Simulation summary

CdCu2O6Sn3 (#99) / DFT (LDA) (remark: doubtful) / maximum local spin moment: 0.003 μB
BrHg2N (#160), at 2 GPa / PET-OMat-S+D3(BJ) (machine-learned potential) (remark: without LO-TO splitting) / top zone-centre optical mode: 452 1/cm
Ag4AsF (#166), at 10 GPa / PBE+D3(BJ) / calculated E_gap: 0.00 eV
layered CoLiO2 (#166) / DFT-PBE / elastic modulus C33: 214.6 GPa / elastic modulus C44: 62.95 GPa / ν (Hill average): 0.247 / polycrystalline longitudinal sound velocity: 7.327 km/s / S-wave velocity of the polycrystalline material: 4.247 km/s / Debye temperature from elastic constants: 694.2 K [experiment: Poisson's ratio = 0.24 (pulse-echo ultrasound), longitudinal speed of sound = 6.961 km/s (polycrystal, 95% dense, ultrasonic pulse-echo), transverse speed of sound = 4.09 km/s (roughly, at 95% of full density, by pulse-echo ultrasound, on a textured polycrystal)]
C2SiTi (#156), on the lattice of ZrSiC2 / DFT-HSE06 / calculated E_gap: 1.60 eV
W4MoC5 (Cm) / DFT-r2SCAN / distance from carbon to the closest atom in its first coordination shell: 2.195 Å / first-shell C bond distance (max.): 2.205 Å
ordered RuGe0.5Si0.5 (#123) / PET-OMat-S (machine-learned potential) / average volume per atom: 13.3 Å³ per atom
MgZnO2 (P3m1), P3m1 order with 33% unlike pairs / HSE06@PBE / calculated E_gap: 3.40 eV [experiment: Mg0.5Zn0.5O (alloy): band gap = 4.5 eV (film)]
O6Pb2TiZr (#25) / HSEsol / calculated E_g^dir: 3.578 eV
Sn (#206), +1% uniaxial strain along [001] / DFT-PBEsol / electronic DOS in a window of about ±0.2 eV centered on the Fermi energy: 0.302 states/eV per atom / E_strained − E_unstrained: 0.478 meV atom⁻¹ / σ (uniaxial, tension positive): 0.474 GPa
CdHg5Te6 (#5) / DFT-PBEsol / calculated E_gap: 0.55 eV
Ca2O6SnTi (#87) / SevenNet-0 (machine-learned potential) / lowest q = 0 optical phonon frequency ν_opt (minus sign if imaginary): -142.3 1/cm
Cl6Cs2InLi (#225), at 1.5 GPa / HSE03 / calculated E_gap: 3.96 eV
ordered Si0.5Ge0.5 (#44) / DFT-r2SCAN / S-wave velocity of the polycrystalline material: 4.025 km/s / Debye temperature from elastic constants: 476.8 K
Cu2SeSO8 (Amm2), -3% biaxial strain in the (001) plane, other dimensions held / DFT-PBEsol / average nearest-neighbor distance: 1.636 Å / distance from selenium to the closest atom in its first coordination shell: 1.649 Å / first-shell Se bond distance (max.): 1.689 Å
HgPb2Sn (#8), at 4.5 GPa / DFT-PBEsol / first-shell Pb bond distance (max.): 3.448 Å / volumetric strain: -7.315 %
AlCeSn (#109), -2.4% biaxial strain in the (001) plane / DFT-PBEsol / spin polarisation near the Fermi level: 79.51 % / maximum local spin moment: 0.729 μB / E_strained − E_unstrained: 9.839 meV atom⁻¹ / average in-plane stress (tensile positive): -2.774 GPa
CdMgO3Zn (#156) / DFT (LDA) / calculated E_g^dir: 1.023 eV
MoNa2O4 (#227), +1% uniaxial strain along [001] / DFT-r2SCAN (remark: doubtful: two programs disagree under PBEsol) / hole eff. mass (directional harmonic avg.): 8.995 m_e
MoTaW2 (#47) / DFT-PBEsol / lowest q = 0 optical phonon frequency ν_opt (minus sign if imaginary): 144.6 1/cm
NbO6Pb2Zr (#123), at 9 GPa / DFT-PBE / unit cell dimension a: 4.068 Å / cell parameter along the c axis: 8.145 Å / theoretical density: 8.554 g/cm³ / average nearest-neighbor distance: 2.188 Å / average distance from the Nb site to its 6 nearest neighbors: 2.019 Å
Ga2TeSe (P3m1), -1.6% biaxial strain in the (0001) plane / HSE06@PBE / calculated E_gap: 1.33 eV [experiment: GaTe0.5Se0.5 (alloy, monoclinic, C2/m): band gap = 1.8 eV (nanostructure, photoluminescence)]
chalcopyrite CuGaSe2 (I-42d) / GLLB-SC / calculated E_g^dir: 1.036 eV [experiment: band gap = 1.68 eV (chalcopyrite, 300 K)]
S7SeTaW3 (#156), +1.5% shear strain between [1-100] and [0001] / optB88-vdW / electronic DOS in a window of about ±0.4 eV centered on the Fermi energy: 0.177 states/eV per atom
SeTeTi, atomically thin sheet / DFT-PBEsol (remark: doubtful: the gap is so narrow that the bands may be crossed or inverted) / calculated E_g^dir: 0.407 eV
w-BN / PW91 / average volume per atom: 6.0 Å³ per atom [experiment: BN (F-43m): volume = 5.91 Å³/atom (diffraction)]
rutile TiO2 (P42/mnm) / DFT-PBE (remark: without LO-TO splitting) / top zone-centre optical mode: 769 1/cm [experiment: highest zone-centre phonon = 826 cm⁻¹ (rutile, Raman)]
HfSe2, sheet, -1% biaxial strain in its plane / DFT-PBE / E_strained − E_unstrained: 2.792 meV atom⁻¹ / mean in-plane 2D stress (positive = tensile): -1.174 N/m
ordered Rb0.5Li1.5O (#164) / DFT-PBE / lowest q = 0 optical phonon frequency ν_opt (minus sign if imaginary): -56.07 1/cm
ordered Ge0.625Si0.375 (#8) / HSE06@PBE / calculated E_g^dir: 1.213 eV
LiNaNb2O6 (#146), -1% uniaxial strain along [0001] / PET-OMAD-S+D3(BJ) (machine-learned potential) / E_strained − E_unstrained: 0.582 meV atom⁻¹ / σ (uniaxial, tension positive): -1.704 GPa
BaSrNbTiO6 (P4mm) / DFT-PBEsol / unit cell dimension a: 4.001 Å / cell parameter along the c axis: 7.989 Å / theoretical density: 5.995 g/cm³ / average nearest-neighbor distance: 2.142 Å / distance from oxygen to the closest atom in its first coordination shell: 1.952 Å / first-shell O bond distance (max.): 2.033 Å